## titanite (CaTiSiO5) (C2/c)
r2SCAN results
remark: without LO-TO splitting
ω_max(Γ): 989 1/cm

## thorium ruthenium silicide (ThRu3Si2) (P6/mmm)
PBE results
density: 9.87 g/cm³
E_hull (compound itself excluded from the hull): 46 meV/atom
cohesive energy of the solid: 6.68 eV/atom
N(E_F): 0.68 per eV per atom

## radium palladium phosphide (RaPd5P3) (Cmcm)
r2SCAN results
density: 8.77 g/cm³
E_hull (compound itself excluded from the hull): 3 meV/atom
cohesive energy of the solid: 4.26 eV/atom
N(E_F): 0.38 per eV per atom

## half-Heusler HfPtGe (F-43m)
HSE06 results
calculated E_g: 1.50 eV

## ScNi2Al (Fm-3m), wavelength: 800, thickness: 10
PBE results
smallest principal plasma frequency ħω_p: 5.28 eV
reflectance at 800 nm: 62 %
−ε_1/ε_2 at 800 nm: 0.86
lightness L*: 72
a*: 0.00
b* value: 0.00

## BiSb3O6 (R-3m)
r²SCAN+rVV10 results
density: 6.53 g/cm³
E_hull (compound itself excluded from the hull): 26 meV/atom
cohesive energy of the solid: 4.22 eV/atom

## palladium platinum sulfide (PdPt3S4) (P42/m)
r²SCAN+rVV10 results
atomic volume: 17.0 Å³/atom

## Ra2AsCl (R-3m)
r²SCAN+rVV10 results
atomic volume: 39.2 Å³/atom

## RbTeO3 (Fm-3m)
r2SCAN results
enthalpy of formation: -1.27 eV/atom

## SnTe (P63/mmc)
r²SCAN+rVV10 results
atomic volume: 32.2 Å³/atom
measured: SnTe (Fm-3m): volume 31.45 Å³/atom (diffraction)

## RaHBr (P-6m2)
r2SCAN results
highest zone-centre vibrational wavenumber excluding the longitudinal-optical (LO) shift: 881 1/cm
frequency ω of the phonon with the highest infrared intensity: 881 1/cm
relative contribution of the strongest band to the total infrared intensity: 83 %
IR intensity of the strongest mode: 3079 km/mol per formula unit
volume-normalised total infrared band strength: 42.64 km/mol per Å³

## sodium yttrium ruthenium hydride (NaYRuH6) (F-43m)
LDA results
density: 4.49 g/cm³